Calculated properties

Crystal; Space group; Case; Theory; Result; measured
MgCd₂ZnTe₄; I4̄; -; HSE06; "theoretical min. direct gap 2.04 eV; theoretical band gap in the presence of spin-orbit coupling 1.74 eV"; -
K₂ZnSe₂; Ibam; -; r2SCAN; r2SCAN electronic dielectric constant 3.98; -
(101̄3)-oriented Sr₂ZnSn₃ surface; P6₃/mmc; -; r2SCAN; surface energy σ 0.69 J/m²; -
ZrAuAl; P63mc; -; r2SCAN; E_form -0.70 eV per atom; -
HgNiO2; R-3m; -; r2SCAN; "shear modulus of elasticity 29 GPa; elastic modulus (E) 80 GPa"; -
Ce₂PI₂; P3̄m1; -; r2SCAN+D4; mean atomic volume 34.7 Å³ per atom; -
(010)-oriented Ti₃CSe surface; Cmcm; -; r2SCAN; adsorption energy of intact H₂ (r²SCAN) -0.44 eV; -
(100)-oriented SrAuCd surface; Pnma; -; r2SCAN; surface energy σ 0.77 J/m²; -
(110)-oriented kesterite-type Cu₂ZnSiTe₄ surface; -; -; r2SCAN+rVV10; surface energy σ 0.63 J/m²; -
Mg₃NiO₄; Pm3̄m; point defect Va_Ni (q = 0); r2SCAN+U; change in total supercell magnetisation on introducing a vacancy 0.00 μB; -
InSb15Br48; Cm; (111) surface; r2SCAN+rVV10; surface energy σ 0.15 J/m²; -
Sr₃Ga₂P₄; C2/c; -; the study of doping limits (r2SCAN, against HSE06's band edges); "n-type pinning energy below the CBM 0.06 eV; E_pin(p-type) − E_VBM -0.25 eV"; -
NaPaO3; Pm-3m; -; r2SCAN; r2SCAN electronic dielectric constant 3.98; -
NaInS2; R-3m; -; HSE06; "theoretical min. direct gap 3.04 eV; theoretical band gap in the presence of spin-orbit coupling 2.81 eV"; band gap = 2.3 eV
magnesium iodate; P2₁; -; r2SCAN; mean atomic volume 14.8 Å³ per atom; -
Ca6MoO8; Fm-3m; -; r2SCAN+U+rVV10; "shear modulus of elasticity 74 GPa; elastic modulus (E) 182 GPa"; -
(110)-oriented W₄Mo₅ surface; I4/mmm; -; the study of adsorption in HSE06+D4 (starting from r2SCAN's structures); "HSE06-D4 Ead of O -1.90 eV; HSE06-D4 Ead of N -2.31 eV; HSE06-D4 adsorption energy of N relative to that of O -0.41 eV"; -
(310)-oriented Pt₂Ge₃ surface; Pnma; -; r2SCAN; work function φ 4.73 eV; -
Ba₂InGaO₅; Imma; -; r2SCAN+rVV10; E_form -2.53 eV per atom; -
La3ZnO; Cmcm; -; r2SCAN+rVV10; E_form -1.35 eV per atom; -
HfCu₄Au; F4̄3m; -; r2SCAN; net magnetic moment μ 0.00 μB per atom; -
AlB2-type MgB2; P6/mmm; (0001) surface; r2SCAN; adsorption energy of intact N₂ (r²SCAN) -0.36 eV; -
SrMg₉Ag₂; I4₁/amd; -; r2SCAN; E_form -0.13 eV per atom; -
K₂Hg₂NiBr₈; C2/m; -; HSE06; theoretical VBM–CBM gap 2.89 eV; -
Ag₂Al₂Te₃Se; C2; -; HSE06+D3; E_form -0.46 eV per atom; -
Pb₃ZrTi₂O₉; Pmm2; -; G0W0 with spin-orbit coupling; theoretical VBM–CBM gap 3.70 eV; -
YBiO₃; R3c; point defect Na_Bi; the study of a defect (r2SCAN, against HSE06's band edges); defect formation energy at mid-gap under the most favorable growth conditions -0.65 eV; -
(0001)-oriented PdAg₆ surface; R3̄m; -; PBEsol; surface energy σ 1.17 J/m²; -
corundum-type titanium(III) oxide; -; -; r2SCAN; "mass per unit volume 4.63 g/cc; ΔE vs. competing phases -21 meV per atom; energy of cohesion 6.74 eV per atom; D(EF) 0.21 per eV per atom"; density = 4.574 g/cm³ (corundum, 298 K, X-ray diffraction), cohesive energy = 6.666 eV per atom
YCI; C2/m; -; r2SCAN+D4; bulk modulus B 27 GPa; bulk modulus = 37 GPa (layered monoclinic C2/m, 300 K, neutron powder diffraction under pressure)
(101)-oriented ScZr₂Si₂ surface; P4/mbm; -; r2SCAN+rVV10; surface energy σ 2.27 J/m²; -
MgZrN2; I41/amd; -; HSE06; theoretical min. direct gap 1.60 eV; -